{"formula": "Li2ZnTiO4", "sg": "I-42m", "xc": "r2SCAN+U", "bulk modulus K [GPa]": 93}
{"formula": "Sc3MnCo4Ru4Al4", "sg": "P-43m, No. 215", "xc": "DFT-r2SCAN", "maximum local moment m_max [μB]": 3.17, "magnetisation μ0M [T]": 0.00, "abs(P(EF)) [%]": 0.00, "energy of the lowest non-ferromagnetic order relative to the ferromagnetic state [meV per magnetic atom]": -65}
{"formula": "YBeSi", "sg": "P6_3/mmc, No. 194", "case": "spin-orbit: if heavy", "xc": "phonons alone in r2SCAN, at 300 K", "intrinsic (phonon-limited) resistivity ρ at 300 K [μΩ cm]": 16.39, "electronic mean free path ℓ at T = 300 K from r²SCAN, with any spin–orbit coupling correction included [nm]": 9.4}
{"formula": "Rb2Ba3Ta2W2O15", "sg": "P-3m1", "case": "temperature: 300", "xc": "DFT-r2SCAN", "maximum directional lattice thermal conductivity at 300 K from the Boltzmann transport equation with r2SCAN [W/m·K]": 3.02, "average lattice thermal conductivity κL at 300 K without isotope scattering (Boltzmann transport equation, r2SCAN) [W/m·K]": 2.32, "four-phonon contribution to the total scattering rate of heat-carrying phonons at 300 K (BTE, r2SCAN) [%]": 8.9, "MFP below which phonons contribute 50% of κ_lat at 300 K (r²SCAN, BTE) [nm]": 10.3, "κph,a (300 K, r2SCAN BTE) [W/m·K]": 3.02, "r2SCAN lattice thermal conductivity κL in the b direction at 300 K from the phonon Boltzmann equation [W/m·K]": 3.02}
{"formula": "cinnabar mercuric telluride", "xc": "DFT-HSE06", "computed electronic band gap [eV]": 0.96, "lab value": "HgTe (F-43m): band gap 0 eV (a semimetal, at an unstated temperature)"}
{"formula": "SrSi2", "sg": "P-3m1", "xc": "DFT-r2SCAN", "net magnetic moment μ [μB/atom]": 0.00}
{"formula": "PtCdBi", "sg": "F-43m, No. 216", "xc": "r2SCAN+rVV10", "net magnetic moment μ [μB/atom]": 0.00}
{"formula": "ordered Mg0.5Zn0.5Sb2", "sg": "F222, No. 22", "case": "temperature: 600, bands: hse06, carriers: holes, doping: 19", "xc": "phonons at Γ and the response to a field (r2SCAN+rVV10)", "εs (AMSET input)": 22.9, "effective polar phonon frequency in energy units [meV]": 17}
{"formula": "YGaH", "sg": "Cmcm", "case": "spin-orbit: if heavy", "xc": "DFT-r2SCAN", "r2SCAN electron-phonon resistivity at 300 K in the lowest-resistivity direction, including any SOC correction [μΩ cm]": 23.33, "resistivity along the most resistive direction divided by that along the least resistive (r²SCAN, any spin-orbit correction included)": 1.57, "resistivity due to phonon scattering at 77 K, calculated with Ziman's formula [μΩ cm]": 4.83, "(1/ρ)(dρ/dT) of the phonon-limited resistivity at 300 K in r2SCAN with any SOC correction [% per K]": 0.397, "Drude relaxation time at 300 K (r2SCAN, with any spin-orbit correction) [fs]": 8.3, "r²SCAN intraband plasma frequency with spin-orbit coupling correction, if any [eV]": 4.51}
{"formula": "AlRe3O12 (aluminium perrhenate)", "sg": "R3, No. 146", "xc": "r2SCANh", "remark": "without LO-TO splitting", "highest Γ-point phonon frequency [cm^-1]": 1071}
{"formula": "Li2Ti3Pt2AuIn3", "sg": "I-4m2, No. 119", "xc": "HSEsol", "heat of formation [eV atom⁻¹]": -0.66}
{"formula": "Y2ThGe4Si8O4", "sg": "R-3m", "case": "(0001) surface", "xc": "DFT-r2SCAN", "E_surf [J/m^2]": 0.99}
{"formula": "LiCaMgAsTe", "sg": "P3m1", "xc": "TASK", "computed TASK band gap indirectness (E_dir − Eg) [eV]": 0.67}
{"formula": "ZnSb2", "sg": "P41212", "case": "temperature: 600, bands: hse06, carriers: electrons, doping: 19", "xc": "perturbation theory (r2SCAN)", "ε∞ used in AMSET": 12.9}
{"formula": "InPa3N6", "sg": "Cmc2_1, No. 36", "xc": "G0W0 with the Bethe-Salpeter equation (from r2SCAN)", "lowest zero-momentum exciton energy EX (G0W0/BSE) [eV]": 2.85, "computed electron–hole binding energy counted in the optical gap E_opt [eV]": 0.16}
{"formula": "chalcopyrite zinc germanium diarsenide", "case": "temperature: 300", "xc": "DFT-HSE06", "maximum directional lattice thermal conductivity κ_lat at T = 300 K (BTE with HSE06 force constants) [W/m·K]": 20.06, "average isotopically pure lattice thermal conductivity at 300 K (BTE, HSE06) [W/m·K]": 19.98, "four-phonon scattering rate normalized to the total rate for heat-carrying phonons at 300 K (BTE at the HSE06 level) [%]": 8.1, "MFP below which phonons contribute 50% of κ_lat at 300 K (HSE06, BTE) [nm]": 233.2, "lattice contribution to the a-axis thermal conductivity at 300 K (HSE06 + BTE) [W/m·K]": 19.10, "lattice thermal conductivity along the b axis at 300 K from the Boltzmann transport equation with HSE06 [W/m·K]": 19.10, "lab value": "thermal conductivity 11 W/(m K) (300 K)"}
{"formula": "Ge2SiTe3", "sg": "P3m1, No. 156", "xc": "r2SCAN+rVV10", "net magnetic moment μ [μB/atom]": 0.00}
{"formula": "Ag3Sn2Si3P6", "sg": "I-43m, No. 217", "xc": "r2SCAN+rVV10", "net magnetic moment μ [μB/atom]": 0.00}
{"formula": "LaRhSn", "sg": "P-62m, No. 189", "xc": "DFT-r2SCAN", "fully quasi-harmonic mean linear thermal expansivity at T = 300 K computed with r2SCAN [×10⁻⁶ K⁻¹]": 13.7, "proportion of the positive part of the thermal expansion coefficient α at 300 K cancelled by phonons with Grüneisen parameter γ < 0, from the r2SCAN functional [%]": 0.00}
{"formula": "PdB5P7O26", "sg": "P2, No. 3", "case": "(171) surface plane", "xc": "DFT-r2SCAN", "remark": "may be polar", "E_surf [J/m^2]": 0.88}
{"formula": "Mg3Al2N4", "sg": "P-3m1", "xc": "DFT-HSE06", "heat of formation [eV atom⁻¹]": -0.92}
{"formula": "LiIn4P3TeS", "sg": "R3m", "xc": "r2SCAN+rVV10", "volume per atom [Å³ per atom]": 26.1}
{"formula": "NaAu (sodium auride)", "sg": "Fm-3m, No. 225", "xc": "DFT-HSE06", "computed electronic band gap [eV]": 1.33}
{"formula": "SrCdO2", "sg": "I4_1/amd, No. 141", "xc": "DFT-r2SCAN", "heat of formation [eV atom⁻¹]": -2.12}
{"formula": "AlSbO4 (aluminium antimonate)", "sg": "Pbcn, No. 60", "xc": "r2SCAN, at 300 K with vibrations", "mean atomic volume at T = 300 K (r²SCAN, lattice vibrations included) [Å³ per atom]": 10.00}
{"formula": "La2HfO5", "sg": "Pnma", "xc": "DFT-r2SCAN", "bulk modulus K [GPa]": 123}
{"formula": "NaYMg2Cd4Te8", "sg": "P-3m1", "case": "bands: hse06, direction: fastest, kelvin: 300, field: 100, length: 50", "xc": "ensemble Monte Carlo (on r2SCAN's valleys corrected by HSE06)", "electron mobility parallel to the electric field (Monte Carlo) [cm² V⁻¹ s⁻¹]": 450}
{"formula": "Si8C8H3", "sg": "P6_3, No. 173", "xc": "DFT-HSE06", "bulk modulus calculated with the HSE06 hybrid functional [GPa]": 152, "HSE06 shear modulus G [GPa]": 126, "HSE06 Young's modulus [GPa]": 297}
{"formula": "Ba6Gd2Te3O18", "sg": "Immm, No. 71", "xc": "DFT-r2SCAN", "heat of formation [eV atom⁻¹]": -2.62}
{"formula": "YZr6N8", "sg": "Fm-3m, No. 225", "xc": "DFT-r2SCAN", "hyperbolic bandwidth [eV]": 0.00, "C*": 25, "lightness in CIE L*a*b* colour space": 47, "CIE a*": 13, "color coordinate b*": -22, "smallest principal value of ħω_p [eV]": 4.97}
{"formula": "LuTiN2", "sg": "P4/nmm, No. 129", "xc": "r2SCAN+rVV10", "shear modulus [GPa]": 173, "Young's modulus E [GPa]": 413}
{"formula": "ZnAlAsSe", "sg": "Pmm2, No. 25", "xc": "r2SCAN+rVV10", "bulk modulus K [GPa]": 70}